crystal  symmetry  system  functional  remark  result  experimental value
Rb4OCl2  I4/mmm  -  N12  doubtful  reciprocal of the direction-averaged inverse hole effective mass 1.288 m_e  -
MgZn3Si2O8  Cm  -  rigid-ion Morse (force field)  -  maximum phonon frequency at Γ (simulation cell) 879.7 cm-1  -
Ba2Cu3Al  Cm  -  HSE06  -  calculated band-gap energy 0.00 eV  -
ordered KTe0.5Se1.5  Cc  -  LDA  doubtful  reciprocal of the direction-averaged inverse hole effective mass 1.533 m_e  -
ordered Hg0.25Cd0.75S0.25Te0.75  Amm2  -  PBEsol  -  mean atomic volume 31.8 A^3/atom  -
TiAlSb  P4/nmm  -  PBEsol  -  mean atomic volume 19.0 A^3/atom  -
Sc2BaSnO6  R3  on the lattice of Sc2PbSnO6  HISS+SOC  -  calculated band-gap energy 5.53 eV  -
KCuI2  I-42d  -  mBJ  -  reciprocal of the direction-averaged inverse hole effective mass 1.836 m_e  -
TaRh2Cu  P4/mmm  -  PBEsol  -  elastic modulus C13 217.8 GPa; elastic modulus C33 370.1 GPa; elastic modulus C44 146.8 GPa; intraband plasma frequency ωp (isotropic average) 3.367 eV; ħω_p,ab 3.484 eV; ħω_p,c 3.122 eV  -
monoclinic wolframite-type CuWO4  P2/c  +3% biaxial strain in the (010) plane  PBEsol  not the ground state; without LO-TO splitting  highest Γ-point phonon frequency 878 cm-1  unstrained CuWO4 (P-1): highest zone-centre phonon = 906 cm⁻¹ (single crystal, Raman scattering)
LiCuInAlSe4  I-4  -  r2SCAN  -  effective mass of electrons 0.20 m_e  -
Ga2AlP2As  Imm2  -  GFN1-xTB (tight binding)  -  lowest q = 0 optical phonon frequency ν_opt (minus sign if imaginary) 78.75 cm-1  -